First-principles data

1. hexagonal HfWNb2N4 (space group P-6m2, No. 187): PET-MAD-S 1.6 (machine-learned potential) atomic volume 10.7 Å³/atom
2. Ti (space group Fm-3m), at 12 GPa: PBE theoretical VBM–CBM gap 0.00 eV; vs experiment: Ti (P63/mmc) at ambient pressure: band gap 0 eV (a metal, no gap)
3. hexagonal VNb2C (space group P63/mmc, No. 194): LDA (remark: not the ground state) net magnetic moment μ 0.00 μB/atom
4. cubic InB3N4 (space group P-43m, No. 215): MACE-MPA-0 (machine-learned potential) atomic volume 8.1 Å³/atom